Calculated properties

rhombohedral PbSi7C8 in R3m, biaxial ε_∥ = -0.5%, (0001) plane | DFT (PBEsol) | atomic volume: 11.1 Å³ per atom
Li6CS in P-6m2, -1.5% biaxial strain in the (0001) plane | PET-OMat-S (machine-learned potential) | total energy per atom referenced to zero strain: 2.129 meV per atom | direction-averaged in-plane stress σ_ip (positive for tension): -1.907 GPa
orthorhombic Ti2NbHfO8 in Cmm2, uniaxial strain ∥ [100]: +2% | DFT (PBEsol) | atomic volume: 11.4 Å³ per atom
monoclinic ordered Ge1.5Si1.5N4 in C2 | HSE06@PBE | computed band-gap energy: 4.72 eV
rhombohedral ordered Sn0.75Si0.25O2 in R-3 | LAK | electron band mass: 0.22 mₑ
tetragonal MoZrC2 in P4/mmm, +1.5% equibiaxial strain in (001), other strain components zero | DFT (r2SCAN) | mean nearest-neighbour distance: 2.245 angstrom | shortest C–neighbor distance in the first coordination shell: 2.245 angstrom | longest center-to-vertex distance in the C coordination polyhedron: 2.305 angstrom
monoclinic TiZr2N3 in P21/m | SevenNet-0 (machine-learned potential) | bulk modulus: 269 GPa
monoclinic nickel diphosphide in C2/c | DFT (PBE) (remark: doubtful) | computed smallest direct gap: 0.456 eV [measured: band gap = 0.5 eV (monoclinic, polycrystal, thermal gap extrapolated to 0 K, resistivity vs temperature)]
orthorhombic Zn2MgO3 in Imm2, uniaxial strain ∥ [010]: -2% | DFT (PBE) | total energy per atom referenced to zero strain: 1.921 meV per atom | uniaxial stress (+ tensile, − compressive): -2.415 GPa
orthorhombic WIrS in Pmn21 | DFT-LDA | computed band-gap energy: 0.00 eV
wurtzite zinc monoxide, +5.4% shear, axes [0001] and [11-20] | DFT (PBE) (remark: without LO-TO splitting) | highest optical phonon frequency at Γ: 509 cm^-1 [measured: unstrained ZnO (P63mc): highest zone-centre phonon = 551.7 cm⁻¹ (single crystal, 10 K, inelastic neutron scattering)]
IrCo3 in P-6m2, +2% biaxial strain in the (0001) plane, other dimensions held | DFT-LDA | total magnetic moment per atom: 1.20 Bohr magnetons per atom
LiAs in P212121, at 3 GPa | DFT (PBEsol) | computed smallest direct gap: 0.381 eV
trigonal ordered Mg0.25Cd0.75O in P3m1, uniaxial strain ∥ [0001]: +0.5% | HSE06@PBE | computed smallest direct gap: 1.436 eV
ZrCo6Ge6 in P6/mmm, +2% biaxial strain in the (0001) plane | DFT (PBE) | computed band-gap energy: 0.00 eV
HfTiN2 in P4/mmm | MACE-MPA-0 (machine-learned potential) | bulk modulus: 267 GPa